formula, symmetry, case, functional, remark, result, experiment
NbCoSi, F-43m, -, HSE, -, formation energy per atom -0.56 eV atom⁻¹, -
intermetallic Ta3Nb3GaPt, "R3, no. 146", superlattice with 1/1 periodicity, r²SCAN, -, formation energy per atom -0.32 eV atom⁻¹, -
intermetallic RhSn2, "Cmce, no. 64", -, SCAN, -, density of states N(E) averaged over approximately EF ± 0.4 eV 0.334 states/eV per atom, -
Ca2Al2Ga2SnGe, Cmmm, 1 + 1 superlattice, vdW-DF2, -, calculated E_gap 0.00 eV, -
ZrNbAl, P4/nmm, -, LDA, doubtful: it includes the strain energy of another functional's geometry, formation energy per atom -0.27 eV atom⁻¹, -
intermetallic TiPtNiCd, "I-4m2, no. 119", -, r²SCAN-L, doubtful: it includes the strain energy of another functional's geometry, formation energy per atom -0.40 eV atom⁻¹, -
scandium zirconium oxide (Sc2ZrO), "P6_3/mmc, no. 194", -, HSE, -, calculated E_gap 0.00 eV, -
LaRhPdBiAs, "P4/nmm, no. 129", -, LDA, -, density of states N(E) averaged over approximately EF ± 0.4 eV 0.468 states/eV per atom, -
AgAuIn2, Pmc21, 1 + 1 superlattice, LDA, -, density of states N(E) averaged over approximately EF ± 0.4 eV 0.330 states/eV per atom, -
CaYSe2, P4/mmm, -, HSE, -, density of states N(E) averaged over approximately EF ± 0.4 eV 0.270 states/eV per atom, -
calcium titanium antimonide (CaTiSb2), "R-3m, no. 166", -, GGA-PBEsol, -, density of states N(E) averaged over approximately EF ± 0.4 eV 0.478 states/eV per atom, -
intermetallic Sr2CaMgPb2, "P2_1/c, no. 14", superlattice with 2/2 periodicity, r²SCAN, -, mean bond length at the Ca site for 4-fold coordination 3.198 Å; mean bond length at the Mg site for 4-fold coordination 3.094 Å, -
intermetallic Cr6CoRh, "Pm-3, no. 200", superlattice with 1/1 periodicity, revTPSS, -, net magnetic moment μ 0.35 μB per atom, -
intermetallic ScCo2Al2, "I4/mmm, no. 139", -, GGA-PBEsol, -, calculated E_gap 0.00 eV, -
intermetallic V2Ru3Ir3, "R-3m, no. 166", superlattice with 2/2 periodicity, MACE-MPA-0 (machine-learned potential), -, cell volume per atom 14.0 Å^3/atom, -
CaHgGe, P63/mmc, -, PET-MAD-S 1.6 (machine-learned potential), -, arithmetic mean of the Voigt and Reuss shear moduli 29.33 GPa; Hill Young's modulus EH 73.82 GPa; stiffness matrix element C11 124.6 GPa; stiffness matrix element C12 55.17 GPa; stiffness matrix element C13 24.22 GPa; stiffness matrix element C33 54.71 GPa, -
MnFeIr4Co2, Pmmm, 1 + 1 superlattice, PBEsol+SOC, -, density of states N(E) averaged over approximately EF ± 0.4 eV 1.218 states/eV per atom; largest atomic spin magnetic moment 2.284 μB; largest orbital moment magnitude on any atom 0.123 μB, -
TiNbIr2SiGe, "P3m1, no. 156", superlattice with 1/1 periodicity, N12-SX, "doubtful: the cells may differ in a second way, such as a distortion that only some of them made, so their differences needn't come from the stated change", density of states N(E) averaged over approximately EF ± 0.4 eV 0.295 states/eV per atom, -
MnCo2Al2Ga2, P4mm, 1 + 1 superlattice, GGA-PBEsol, -, net magnetic moment μ 0.21 μB per atom, -
intermetallic Mg4Ru2CuAg, "P4/mmm, no. 123", superlattice with 1/1 periodicity, WC, -, density of states N(E) averaged over approximately EF ± 0.4 eV 0.506 states/eV per atom, -
SiGeO4, "P2_1, no. 4", superlattice with 2/2 periodicity, r²SCAN, -, CBM effective mass 0.55 m0, -
Al2SbAs, "P-42_1m, no. 113", superlattice with 2/2 periodicity, r²SCAN, -, CBM effective mass 0.26 m0, -
cubic perovskite YAlO3, -, -, SevenNet-l3i5 (machine-learned potential), -, Poisson's ratio from the Hill-averaged bulk and shear moduli 0.244; vL (polycrystal) 8.285 km/s; vt (polycrystal) 4.819 km/s; Debye temperature (elastic) 731.9 K, "YAlO3 (Pnma): longitudinal speed of sound 8.13 km/s (at room temperature, from the elastic moduli and density); YAlO3 (perovskite structure, Pnma): transverse speed of sound 4.57 km/s (polycrystal)"
wolframite-type MnMoO4, P2/c, -, GGA-PBEsol, not the ground state, net magnetic moment μ 0.83 μB per atom, -